Benchmark for C8H16Ba2O14 (P-1)

### Volume
| source | value | notes |
|---|---|---|
| r2SCAN+rVV10 | 9.64 Å³/atom | calculated |
| lab | 9.93 Å³/atom | 100 K, diffraction |